Calculated properties

With PBE+D3(BJ), we obtain for Ti2I3Br3 in Pm, #6 a mean distance between the titanium site and the 8 closest atoms of 2.761 Å.

With PBE+D3(BJ), we obtain for SbGaAl6N8 in Pm an electronic density of states near the Fermi level (within about 0.4 eV) of 0.076 states/eV per atom.

Calculations on Ta5WN6 in Pmm2 with GGA-PBEsol yield a calculated band gap Eg of 0.00 eV.

With PBE0@PBE, we obtain for perovskite-type NbRbO3 in Amm2, #38 a calculated minimum direct energy gap of 5.485 eV.

Calculations on a two-dimensional (2D) nanosheet of As2Te3 (+1.2% in-plane biaxial strain) with PET-OMAD-S (machine-learned potential) yield a ΔE vs. the undeformed cell of 1.294 meV per atom and a mean normal membrane stress (tension positive) of 0.430 N/m.

Calculations on Cd4Se3Te in P3m1, #156 (+3% [0001] uniaxial strain, lateral dimensions fixed) with bond-order (force field) yield a ΔE vs. the undeformed cell of 6.336 meV per atom and an axial stress under uniaxial loading (tensile positive) of 2.301 GPa.

Calculations on Co8W3Ti in P-4m2, #115 with GGA-PBEsol yield a formation enthalpy of -0.09 eV atom⁻¹.

Calculations on Ga2InP3 in P3m1, #156 (cell parameters taken from InGa2As3) with GGA-PBE yield an elastic tensor component C44 of 32.65 GPa, a Poisson's ratio (Voigt–Reuss–Hill average) of 0.120, a polycrystalline P-wave velocity of 4.636 km/s, a S-wave velocity of the polycrystalline material of 3.047 km/s and a θD from the mean sound velocity of 336.7 K.

Calculations on Ti6CN5 in P2/m, #10 (+3% axial strain in the [010] direction) with GGA-PBEsol yield a calculated band gap Eg of 0.00 eV.

With HSE06@PBE, we obtain for Sn3S2Se in C2/m, #12 (+2% axial strain in the [001] direction) a calculated minimum direct energy gap of 0.614 eV.

Calculations on InKRb2F6 in Fm-3m, #225 with GGA-PBEsol yield a mh* (harmonic average over directions) of 2.105 m_e.

With r2SCAN+rVV10, we obtain for Sn2Ge6Se5Te3 in Pm, #6 a mh* (harmonic average over directions) of 0.312 m_e.

With SCAN, we obtain for AlScYLaO6 in R3, #146 ((10-10) plane strained biaxially by +2.4%) (remark: doubtful) an electron band mass of 3.55 m_e.

Calculations on SnNaN in P6_3mc, #186 (-1% axial strain in the [0001] direction) with GGA-PBEsol (remark: without LO-TO splitting) yield a highest phonon wavenumber at q = 0 (without LO–TO splitting) of 522 cm-1.

With GGA-PBE, we obtain for Ga3PAs2 in P3m1, #156 a S-wave velocity of the polycrystalline material of 3.020 km/s and a θD from the mean sound velocity of 350.3 K.

With GGA-PBE, we obtain for Ni2FeTeO6 in R3, #146 a net magnetization of 0.41 μB per atom.

With PET-OMAD-S (machine-learned potential), we obtain for CaF2-type CoSi2 ((001) plane strained biaxially by -0.75%) a mean atomic volume of 12.4 A^3/atom. Measurements on unstrained CoSi2 (Fm-3m) find a volume of 12.87 Å³/atom (diffraction).

Calculations on tetragonal TiBaO3 in P4mm, #99 with rigid-ion Morse (force field) (remark: doubtful) yield a mean atomic volume of 12.8 A^3/atom. When TiBaO3 (P4mm) is measured, the volume is 12.85 Å³/atom (diffraction).

With LDA, we obtain for a two-dimensional (2D) nanosheet of BiSbI6 (+2% uniaxial strain along the shortest lattice vector) an electron affinity of 3.94 eV.

Calculations on a sheet of PtZrSe4 with HSE yield a calculated band gap Eg of 0.68 eV.

Calculations on a two-dimensional (2D) nanosheet of NiO (+1.5% in-plane biaxial strain) with LDA yield a net magnetization of 0.50 μB per atom.

Calculations on SiGe7 in Pmm2, #25 with HSE (remark: doubtful: the step to a band edge, which was taken from another method's bands, may not hold here) yield a calculated band gap Eg of 0.65 eV.

Calculations on GdRu6GaGe5 in P6mm with PBE+U yield a largest local magnetic moment (spin contribution) of 6.890 μB.

Calculations on Si4CSn3 in Pm, #6 (+2.4% axial strain in the [100] direction) with r²SCAN yield an a of 5.784 Å, a length of lattice vector b of 3.848 Å, a unit-cell parameter c of 7.973 Å, a crystal density of 4.496 g/cm3, a mean distance to the closest neighbouring atom of 2.247 Å and a smallest first-neighbour distance of silicon of 1.912 Å.

With GGA-PBE, we obtain for HgS in P6_3mc, #186 a mean atomic volume of 27.0 A^3/atom. In the lab, HgS (F-43m) shows a volume of 25.05 Å³/atom (diffraction).

Calculations on Ni6K2O7 in P4_2/mnm, #136 with r²SCAN yield a net magnetization of 0.00 μB per atom.

With GGA-PBE, we obtain for Ru21V2B6 in Fm-3m, #225 a calculated band gap on the k-point mesh, which may exceed the true gap (0 if below 0.1 eV) of 0.00 eV.

With RPBE, we obtain for NiPtSi in Amm2, #38 a formation enthalpy of -0.56 eV atom⁻¹.

Calculations on Pt2CoNi in Cmmm, #65 ((010) plane strained biaxially by +1%) with GGA-PBEsol yield a longest Ni bond length in the first coordination shell of 2.699 Å and an ε⊥ (normal to the (010) plane) of -1.177 %.

With MS2, we obtain for Ag2Ba2PSb in P-6m2, #187 (cell parameters taken from Ba2Ag2PAs) (remark: doubtful) an electronic density of states near the Fermi level (within about 0.2 eV) of 0.115 states/eV per atom.

With GGA-PBE, we obtain for SrRuO3 in I4/mcm (+1.5% uniaxial strain along [100]) a net magnetization of 0.35 μB per atom. In the lab, unstrained SrRuO3 (Pnma) shows a saturation moment per atom of 0.32 μB.

Calculations on cubic Na3SbSe4 in I-43m, #217 with MACE-MPA-0 (machine-learned potential) (remark: without LO-TO splitting) yield a highest phonon wavenumber at q = 0 (without LO–TO splitting) of 229 cm-1.